Computed values

Compound	Symmetry	Case	Theory	Result	lab value
OsO2	Pbcn, No. 60	-	PBEsol	net spin moment 0.0 μ_B/atom	-
KMn2O4	P-1	-	r2SCAN+U	maximum local magnetic moment 3.30 μB; magnetic polarization J 0.00 T; energy by which FM order is favored over the best competing order -22 meV per magnetic atom	-
Nd3Pt4Al4	Immm	-	PBE	cell volume per atom 20 A^3/atom	-
WNi3	Pmmn	-	r2SCAN	modulus of rigidity (G) 105 GPa; Young modulus 279 GPa	-
CsU2O6Cl	Cmmm	-	r2SCAN	ΔHf -3.0 eV/atom	-
Rb4N5(N3)I2	Amm2, No. 38	-	HSE06	calculated energy band gap 4.4 eV	-
La(OH)3·H2O	P1	-	r2SCAN+D4	ΔHf -1.7 eV/atom	-
K3PdP2I	P21/m, No. 11	-	DD-r2SCANH with spin-orbit coupling	energy by which the lowest direct gap exceeds the band gap with the DD-r2SCANH functional 0.05 eV	-
BeCl2	I-42d, No. 122	-	r2SCAN+U	modulus of rigidity (G) 15.6 GPa; Young modulus 36.4 GPa	-
K2Mn3Te4	C222, No. 21	-	r2SCAN	ΔHf -0.9 eV/atom	-
OsWO2Cl6	Pc, No. 7	-	r2SCAN+rVV10	net spin moment 0.0 μ_B/atom	-
Ge2SeS3	Pc, No. 7	-	r2SCAN	ρ 3.55 g cm⁻³; energy relative to competing phases 35 meV atom⁻¹; cohesive energy Ec 3.54 eV/atom	-
Li2HfWO6	R3	-	r2SCAN	ρ 7.38 g cm⁻³; energy relative to competing phases 41 meV atom⁻¹; cohesive energy Ec 6.25 eV/atom	-
Rb2BiTaO6	Fm-3m, No. 225	-	r2SCANh	net spin moment 0.0 μ_B/atom	-
AgInSiTe4	I-4, No. 82	-	HSE06+D3	calculated energy band gap 1.8 eV	-
Ti2Te3I	P-3m1, No. 164	-	r2SCAN+rVV10	ΔHf -0.8 eV/atom	-
CaMoO3(SeO3)	P21, No. 4	-	HSE06	calculated energy band gap 4.9 eV	-
NiCoO2	R-3m, No. 166	transition: Curie	r2SCAN linear response	paramagnetic Curie temperature θp from linear-response theory -230 K; linear-response magnon bandwidth W 148 meV; spin stiffness D from linear-response theory 1551 meV Å²	-
UTa2C3	P-3m1, No. 164	-	r2SCAN	ΔHf -0.6 eV/atom	-
BePO3F	P21, No. 4	-	HSE06	calculated Eg (direct) 8.75 eV	-
Sr2RhNbO6	P21/c	-	HSE06	calculated energy band gap 2.9 eV	-
P4S10	R3, No. 146	-	r2SCAN+D4	cell volume per atom 30 A^3/atom	-
CoFeO2(OH)2	Pm, No. 6	-	r2SCAN+rVV10	ΔHf -1.4 eV/atom	-
CoRe2O8	C2/m, No. 12	-	r2SCAN+rVV10	net spin moment 0.0 μ_B/atom	CoRe2O8 (P-3m1): saturation moment per atom = 0.1818 μB (powder, 2 K, VSM M-H curve to 9 T)
Na3AgCrO5	P21/m, No. 11	-	r2SCAN+U	cell volume per atom 16 A^3/atom	-
HgCd2I6	Cc, No. 9	-	PBE	ΔHf -0.5 eV/atom	-
K2EuSnI6	C2	-	r2SCAN	net spin moment 0.7 μ_B/atom	-
Ti3NbAl2	I4/mmm, No. 139	(0 0 1) surface plane	r2SCAN	E_surf 2.0 J/m^2	-
AgBiS2	I41/amd, No. 141	-	r2SCAN	cell volume per atom 22 A^3/atom	AgBiS2 (P-3m1): volume = 22.79 Å³/atom (diffraction)
Gd3GaS6	Cmc21, No. 36	-	PBE	cell volume per atom 24 A^3/atom	-
Ag4MoO5	I-4	-	r2SCAN	ρ 6.05 g cm⁻³; energy relative to competing phases 33 meV atom⁻¹; cohesive energy Ec 4.06 eV/atom	-
Ba2ThO4	I4/mmm, No. 139	-	HSE06	calculated energy band gap 4.5 eV	-